Simulation summary

| Formula | Space group | System | Functional | Remark | Result | experimental value |
|---|---|---|---|---|---|---|
| GaSiO3 | P-31m | +0.75% shear strain between [0001] and [11-20] | PBEsol | - | E(ε) − E(0) 0.083 meV per atom; tangential stress 0.309 GPa | - |
| LaRhSi2 | #166 | - | PBEsol | - | DOS near EF (about ±0.2 eV) 0.407 states/eV per atom; ⟨vF⟩ 4.346 10⁵ m/s; G_Hill 48.25 GPa; polycrystalline Young's modulus (Hill) 128.3 GPa; C11 227.3 GPa; C12 129.7 GPa | - |
| BeAg2PbS4 | #82 | - | DD-r²SCANH | - | theoretical min. direct gap 0.895 eV | - |
| Sc2AlF9 | P-3m1 | -1.6% biaxial strain in the (0001) plane | HSE06 | - | theoretical min. direct gap 9.050 eV; E(ε) − E(0) 3.153 meV per atom; mean biaxial stress (tension positive) -1.935 GPa | - |
| Ba3OTe2 | #164 | - | PBEsol | - | electron effective mass 0.38 m_0 | - |
| CaP4 | #14 | - | PBEsol | without LO-TO splitting | maximum zone-center phonon frequency (no LO-TO splitting) 476 cm^-1 | - |
| WAs2 | #181 | - | LDA | - | average volume per atom 16 Å³/atom | - |
| In3GaP2Sb2 | #8 | - | SG4 | - | Debye temperature ΘD from the average sound velocity 241.4 K | - |
| Mo6PtCu | Pm-3 | - | BEEF-vdW | - | DOS near EF (about ±0.2 eV) 0.912 states/eV per atom | - |
| CuAl3As2Se2 | #115 | - | HSE06 | - | theoretical band-gap energy 2.1 eV | - |
| tetragonal KN3 | #140 | - | r2SCAN | - | cell parameter a 6.100 Å; cell length c 7.016 Å; ρ_calc 2.064 g/cm3; ⟨dNN⟩ 1.619 Å; shortest N–neighbor distance in the first coordination shell 1.176 Å; distance from nitrogen to the furthest atom in its first coordination sphere 1.176 Å | a = 6.09, c = 7.06 Å (tetragonal, F5_2), density = 2.04 g/cm³ (293 K) |
| Ti4Zr | #87 | - | r2SCAN | - | average volume per atom 18 Å³/atom | - |
| Pd10MgZn | #12 | - | HSE06 | - | E_f -0.4 eV/atom | - |
| Mn3ZnS2Te2 | Pm | - | revPBE0 | - | largest single-site spin moment (m_max) 4.512 Bohr magnetons | - |
| AlSc4InN6 | #156 | - | PET-OMAD-S (machine-learned potential) | - | E_f -1.6 eV/atom | - |
| InSbGeS4 | R3m | - | r²SCAN+rVV10 | - | electron effective mass 0.44 m_0 | - |
| CdSnSeTe | #156 | - | rVV10 | - | average volume per atom 34 Å³/atom | - |
| C40 TaSi2 | P6422 | - | HISS+SOC | - | average volume per atom 14 Å³/atom | volume = 14.47 Å³/atom (diffraction) |
| kesterite Cu2ZnGeTe4 | - | -1.5% biaxial (001) strain at constant perpendicular cell length | PBEsol | - | lowest Γ-point phonon frequency excluding acoustic modes (imaginary reported as negative) 49.70 cm^-1 | - |
| Tl2SCl6 | #71 | in the unit cell of K2SCl6 | HSE06 | - | theoretical min. direct gap 3.156 eV | - |
| MgAl2TiO6 | R3 | - | DD-RSH-CAM | - | theoretical min. direct gap 7.349 eV | - |
| MnRh2Ga | Fm-3m | - | RPA@PBEsol | doubtful: it includes the strain energy of another functional's geometry | E_f -0.6 eV/atom | - |
| Sc3Ir2Ag | #65 | in the unit cell of Sc3Ir2Cu | PBEsol | - | theoretical band-gap energy 0.0 eV | - |
| Zn4NiAu | P4/mmm | - | HSE06 | - | theoretical band-gap energy 0.0 eV | - |